Simulation summary

In experiments on ZnSe (F-43m), the thermal conductivity is 19 W/(m K) (300 K). With r2SCAN meta-GGA, we obtain for zinc-blende ZnSe a κph,a (300 K, r2SCAN BTE) of 19.70 W m⁻¹ K⁻¹, a lattice thermal cond. κ_latt ∥ b (T = 300 K, r2SCAN, Boltzmann eq.) of 19.70 W m⁻¹ K⁻¹, a c-axis lattice thermal conductivity at room temperature from the Boltzmann transport equation with r2SCAN of 19.70 W m⁻¹ K⁻¹, a thermal-conductivity-weighted median phonon mean free path at room temperature from r2SCAN BTE calculations of 115.8 nm, a r2SCAN-BTE orientationally averaged lattice thermal conductivity at room temperature in the isotopically pure limit of 20.92 W m⁻¹ K⁻¹ and a four-phonon contribution to the total scattering rate of heat-carrying phonons at room temperature (BTE, r2SCAN) of 16.0 %.
Calculations on monoclinic Dy1 O15 P5 Rb2 in Cc with r2SCAN meta-GGA yield a volume per atom of 14 Å³ per atom.
With r2SCAN meta-GGA, we obtain for monoclinic Al1 Na1 O8 Ti3 in Cm a κL along the highest-κ direction at room temperature (r2SCAN, BTE) of 6.30 W m⁻¹ K⁻¹.
Calculations on orthorhombic B6 Ti5 in Cmmm with anisotropic Eliashberg theory in r2SCAN yield an anisotropic Eliashberg Tc with the r2SCAN functional (incl. SOC correction, if any) of 0.0 K.
Calculations on cubic B6 Li1 in Pm-3m with r2SCAN, for the best-conducting or the mean polarisation yield an energy ħω_pl of the lowest plasma resonance (highest-conductivity or mean polarisation) of 2.29 eV.
With r2SCAN meta-GGA, we obtain for C49-TiSi2 a root mean square Fermi velocity of 4.83 10⁵ m/s, an a-axis plasma energy ħω_p of 3.58 eV, a ħω_p,b of 2.30 eV and an ωp (E ∥ c) of 3.77 eV.
Calculations on the (100) surface of La4BiTe7 in P-42m with r2SCAN+rVV10 yield a surface formation energy of 0.7 J m⁻².
Calculations on hexagonal C1 Ge3 Nb5 in P6_3/mcm with r2SCAN meta-GGA yield a density ρ of 8.36 g/cm³, an energy relative to competing phases of -10 meV atom⁻¹, a cohesive energy per atom of 6.32 eV atom⁻¹ and a D(EF) of 0.38 per eV per atom.
Calculations on orthorhombic Pt2 Sc1 Si1 in Cmcm with r2SCAN, with independent particles yield a film extinction coefficient at 365 nm of 2.51 and an index of refraction of the film at 365 nm of 2.70.
Calculations on chernovite-(Y) (YAsO4) with r2SCAN's bands fitted to HSE06's (with spin-orbit coupling) yield a band-gap energy of the bands employed, from HSE06 with spin-orbit coupling (SOC) of 6.09 eV.
With r2SCAN meta-GGA, we obtain for trigonal N3 Sc1 Ti2 in P-3m1 a bulk resistivity at room temperature of 27 μΩ·cm.
Calculations on a (11-1)-oriented monoclinic Pd5 Si1 surface in C2/m with r2SCAN meta-GGA yield a WF of 4.7 eV.
Calculations on a (110)-oriented L21 ScNi2Al surface (spin polarisation off) with GGA-PBEsol yield a WF of 4.0 eV.
With r2SCAN meta-GGA, we obtain for monoclinic Hf2 O1 Zr1 in Cc a heat of formation of -1.5 eV atom⁻¹.
With r2SCAN meta-GGA, we obtain for trigonal Fe2 Si3 in P-3m1 a volume per atom of 12 Å³ per atom.
With r2SCAN+rVV10, we obtain for trigonal Fe2 Zn1 in P-3m1 a magnetization M of 1.6 μ_B/atom.
With an independent-particle absorption spectrum (r2SCAN, shifted to HSE06's gap), we obtain for tetragonal Ag1 In2 Sb1 Te2 in I-4m2 a calculated optical absorption edge minus bandgap of 0.07 eV, a 589 nm birefringence of 0.255 and a refractive index at a wavelength of 589 nm of 3.28.
With r2SCAN+rVV10, we obtain for tetragonal In4 Li4 Sn1 in I4/mmm a current spin polarisation (positive for majority spin) of 0.00 %, a root mean square Fermi velocity of 9.70 10⁵ m/s, a ħω_p (minimum over directions) of 5.83 eV, an electron mean free path–resistivity product λρ_0 of 14.1 10⁻¹⁶ Ω m², a (ρλ)_min (best transport axis) of 11.4 10⁻¹⁶ Ω m² and a worst-axis ρλ product of 15.9 10⁻¹⁶ Ω m².
As measured, Pd2MnSb (Fm-3m) has a volume of 16.48 Å³/atom (diffraction). With r2SCAN meta-GGA, we obtain for Heusler Pd2MnSb in Fm-3m a volume per atom of 17 Å³ per atom.
Calculations on orthorhombic Al1 Ni1 Pd4 in Cmmm with r2SCAN meta-GGA yield a bulk modulus B of 178 GPa.
In the lab, Li2 O6 Sn1 Te1 (Pnn2) shows a band gap of 4.0 eV. With HSE06 hybrid DFT, we obtain for orthorhombic Li2 O6 Sn1 Te1 in Pnn2 a calculated E_gap of 4.3 eV.
With r2SCAN+rVV10, we obtain for Ag3VO4 in C2/c a G of 15 GPa and a Young's modulus E of 41 GPa.
With Boltzmann equation in r2SCAN, we obtain for CsTbZnO3 in Cmcm an average frequency-normalised phonon broadening at room temperature at the r2SCAN level of 9.6 %.
Calculations on rhombohedral Mg1 Mn1 O6 Ti2 in R3 with r2SCAN+U yield a magnetization M of 0.0 μ_B/atom.
Calculations on cubic Ca6 O8 V1 in Fm-3m with r2SCAN+U with the gap of HSE06, with independent particles yield a film extinction coefficient at 193 nm of 0.27 and an index of refraction of the film at 193 nm of 2.21.
With r2SCAN meta-GGA, we obtain for Na3AlAs2 in Ibam a heat of formation of -0.7 eV atom⁻¹.
With r2SCAN+U, we obtain for monoclinic Fe1 Li2 O12 Sc1 Si4 in C2 a density ρ of 3.23 g/cm³ and an energy relative to competing phases of 2 meV atom⁻¹.
Calculations on a (010)-oriented monoclinic Ge2 O7 Sc2 surface in P2_1/c with r2SCAN meta-GGA yield a surface formation energy of 1.0 J m⁻².
With r2SCAN, with independent particles, we obtain for orthorhombic Ta1 Te5 in Cmcm a film extinction coefficient at 365 nm of 2.19 and an index of refraction of the film at 365 nm of 2.44.
Calculations on orthorhombic Fe1 P1 V1 in Pnma with r2SCAN meta-GGA yield a heat of formation of -0.7 eV atom⁻¹.
With r2SCAN meta-GGA, we obtain for rhombohedral P1 Sc2 Sn1 in R-3m a magnetization M of 0.0 μ_B/atom.
Calculations on Ba4Au3Si20 in Pm-3n with r2SCAN meta-GGA yield a bulk modulus B of 85 GPa.